Calculated properties

When Ta$_{2}$NaRbO$_{6}$ (space group No. 12) is calculated with r2SCAN meta-GGA, the volume per atom is 15 Å3/atom. We ran r2SCAN meta-GGA on PtIrLi$_{2}$ (space group No. 187) and found that its theoretical density is 12.44 g/cc, its cohesive energy (E$_{coh}$) is 4.43 eV/atom and its DOS at E$_{F}$ is 0.50 per eV per atom. We ran PBEsol, at 300 K with vibrations on InRh$_{2}$La$_{2}$ (space group No. 127) and found that its PBEsol volume at 300 K including vibrational effects is 22.83 Å3/atom. When CdPtSr (space group No. 62) is calculated with r2SCAN meta-GGA, the r2SCAN logarithmically averaged phonon energy ħω_log is 9.6 meV and the product λ⟨ω²⟩ of EPC constant and mean square phonon frequency is 26 meV². We ran phonons alone in r²SCAN, at 300 K on Zn$_{3}$Ni$_{2}$Y (space group No. 191) and found that its electron mean free path λ at 300 K (r2SCAN) is 7.8 nm. We ran r²SCAN+rVV10 on InOHF$_{2}$ (space group No. 62) and found that its net magnetic moment μ is 0.0 μB/atom. When PbCs$_{2}$GeCl$_{6}$ (space group No. 7) is calculated with HSE06 hybrid DFT, the calculated energy gap is 2.7 eV. We ran perturbation theory for the dielectric response (r²SCAN) on SrLiP (space group No. 194) and found that its electronic dielectric constant used for the polaron calculation is 6.97. We ran r2SCAN meta-GGA on LuZnPO (space group R-3m) and found that its formation energy from the elements is -2.0 eV/atom. We ran r2SCAN meta-GGA on orthorhombic Y(CO$_{3}$)(OH) and found that its theoretical density is 3.87 g/cc, its energy above the convex hull of competing phases is -6 meV/atom and its cohesive energy (E$_{coh}$) is 5.97 eV/atom. When the (0001) surface of SrLa4Ti4O15 (space group P321) is calculated with r2SCAN meta-GGA, the ionization potential is 5.5 eV. We ran r²SCAN+rVV10 on MgS2 (space group Pnnm) and found that its volume per atom is 19 Å3/atom. When Zr$_{2}$HCl$_{6}$ (space group No. 38) is calculated with optB86b-vdW, the volume per atom is 24 Å3/atom. When SnCaSiS$_{4}$ (space group No. 62) is calculated with r2SCAN meta-GGA, the formation energy from the elements is -1.2 eV/atom. When CsSnBi (space group P-6m2) is calculated with r²SCAN+rVV10, the theoretical density is 6.02 g/cc, the cohesive energy (E$_{coh}$) is 2.64 eV/atom and the DOS at E$_{F}$ is 0.03 per eV per atom. We ran r²SCAN+rVV10 on BaAg2S2 (space group R-3m) and found that its volume per atom is 25 Å3/atom. When BaAg2S2 (P-3m1) is measured, the volume is 23.97 Å³/atom (diffraction). When NiAs-type NiPo is calculated with r2SCAN meta-GGA, the theoretical density is 11.01 g/cc, the energy above the convex hull of competing phases is 102 meV/atom, the cohesive energy (E$_{coh}$) is 3.37 eV/atom and the DOS at E$_{F}$ is 0.60 per eV per atom. We ran r2SCAN meta-GGA on YSbF$_{6}$ (space group No. 6) and found that its largest squared coupling factor of the longitudinal thickness mode is 23.0 %, its maximum longitudinal piezoelectric coefficient d$_{33}$ is 20.2 pC/N, its maximum longitudinal piezoelectric stress coefficient is 1.95 C/m², its largest thin-film transverse piezoelectric coefficient e31,f is 1.86 C/m², its highest longitudinal piezoelectric g constant is 160.5 mV m/N and its highest thin-film figure of merit for energy harvesting (e31,f²/ε) is 14.7 GPa. We ran r²SCAN+D4 on Bi2Sb2Te2S (space group R-3m) and found that its formation energy from the elements is -0.2 eV/atom. We ran at 0 K, r²SCAN on chalcopyrite ZnSiP$_{2}$ and found that its largest clamped electro-optic coefficient is 2.56 pm/V, its clamped Pockels figure of merit n³r maximised over direction is 74.9 pm/V and its largest clamped electro-optic figure of merit n³r/ε with ε along the field is 6.67 pm/V. We ran r²SCAN+D4 on LuOCl (space group P4/nmm) and found that its formation energy from the elements is -3.4 eV/atom. When LuOCl (phase not stated) is measured, the formation enthalpy is -227 kcal/mol (298 K). When YAsTe (space group I4/mmm) is calculated with r²SCAN+rVV10, the formation energy from the elements is -1.3 eV/atom. When Zr$_{2}$MgSc (space group No. 123) is calculated with r2SCAN meta-GGA, the formation energy from the elements is 0.1 eV/atom. When WTlRbO$_{4}$ (space group No. 5) is calculated with r²SCAN, of the electrons alone, at long wavelengths, the index of refraction is 1.775 and the optical anisotropy Δn is 0.082.